First-principles data

Formula	Symmetry	Case	Method	Calculated band gap [eV]	experiment
Rh2O3	R-3c	-	r2SCAN+rVV10	0.99	band gap 1.4 eV (I)
ordered BaZr0.5Ti0.5S3	No. 186	-	hybrid DFT (HSE06)	0.68	-
Hf2FeBe	Fm-3m	-	DFT (r2SCAN)	0.00	-
KInO2	R-3m	-	hybrid DFT (HSE06)	3.73	-
Tl5O2I	No. 11	-	r2SCAN+rVV10	1.06	-
H5BNCl	No. 36	-	r2SCAN+rVV10	6.25	-
magnesium metasilicate ilmenite	-	-	DFT-PBE	5.80	MgSiO3 (enstatite, Pbca): band gap 8.8 eV (300 K, normal-incidence specular reflectance)
CaPt2Al	P63/mmc	-	DFT (r2SCAN)	0.00	-
AgScP2Se6	No. 163	-	hybrid DFT (HSE06)	2.52	-
Pt2SBr2	No. 119	non-spin-polarized	DFT-PBE	0.91	-
LiCaPaF8	No. 82	-	hybrid DFT (HSE06)	6.50	-
KCN	I4mm	-	hybrid DFT (HSE06)	6.36	-
Zn2TaN3	R-3m	-	hybrid DFT (HSE06)	0.93	Zn2TaN3 (alloy, P63mc): band gap 2.4 eV (film, UV-Vis absorption)
AcGa2Si2	I4/mmm	-	DFT (r2SCAN)	0.00	-
Mo3Se2I2	No. 1	-	hybrid DFT (HSE06)	1.89	-
Sb3O6TeCl	No. 8	-	r2SCAN+D3	3.16	-